DFT results

crystal  symmetry  case  theory  remark  result  experimental value
Ba2Ca2AsBiS  I4mm  -  SOGGA  -  electron effective mass m* 0.14 mₑ  -
MoIr2Co  Cmcm  -0.75% biaxial strain in the (001) plane  PET-OMAD-S (machine-learned potential)  -  E_strain 3.082 meV atom⁻¹; mean in-plane normal stress in the tension-positive convention -5.011 GPa  -
triclinic Ga3AlAu4Te8  P1  with the lattice vectors of Ag4AlGa3Te8  PBEsol  doubtful: the gap is so narrow that the bands may be inverted  electron effective mass m* 0.12 mₑ  -
tetragonal WCu2MgN4  I-42m  -  PET-MAD-S 1.6 (machine-learned potential)  -  lowest optical-branch frequency at the BZ center (negative for an imaginary mode) 129.2 cm^-1  -
BaAlCuS3  Cmcm  -  PBEsol  -  median of the optical transition energies 5.374 eV  -
alpha-B  R-3m  -  optB88-vdW  doubtful  electron effective mass m* 1.59 mₑ  B (β-rhombohedral, R-3m): electron mass = 4.5 m_e
orthorhombic Sn3AlZn4Ca2  C222  -  SG4  -  average volume per atom 22 Å^3/atom  -
cubic SnNiLuLi  F-43m  -  PBEsol  -  lowest optical-branch frequency at the BZ center (negative for an imaginary mode) 153.2 cm^-1  -
MnAgIn2Te4  I-42m  -1.5% biaxial strain in the (001) plane  PBEsol  -  net spin moment 0.5 μB/atom  -
tetragonal Al2NiPt  P4/mmm  -  PBEsol  -  bulk modulus 186 GPa  -
tetragonal Cu2MoTi5  I4/mmm  -  PBEsol  -  average volume per atom 15 Å^3/atom  -
tetragonal ZnIr3Mn2  P4/mmm  with the lattice vectors of W2Ir3Zn  PBEsol  -  density of states N(E) averaged over approximately EF ± 0.2 eV 0.887 states/eV per atom; spin polarization around the Fermi energy 14.99 %; maximum local spin moment 2.696 μ_B  -
cubic NbO  Pm-3m  [111] axis strained uniaxially by +0.75%  r²SCAN  -  a-axis lattice constant 4.222 Å; mass density 7.211 g/cm3; mean distance to the closest neighbouring atom 2.111 Å; shortest O–neighbor distance in the first coordination shell 2.111 Å; longest O–X distance (X = first-shell neighbor) 2.111 Å; mean lateral strain ε_lat -0.223 %  unstrained NbO (Pm-3m): a = 4.21 Å (diffraction), density = 7.3 g/cm³ (X-ray)
monoclinic Sb2Ga2SSe5  Cm  [001] axis strained uniaxially by -0.75%  r²SCAN+D3(BJ)  -  E_strain 0.315 meV atom⁻¹; tension-positive uniaxial stress -0.499 GPa  -
MoSi4C5  R3m  -  GFN1-xTB (tight binding)  -  density of states N(E) averaged over approximately EF ± 0.2 eV 0.159 states/eV per atom  -
tetragonal GaCuMg4  I422  ε_biax = +2.4% in the (110) plane, all other strains zero  PBEsol  doubtful  E_strain 7.803 meV atom⁻¹  -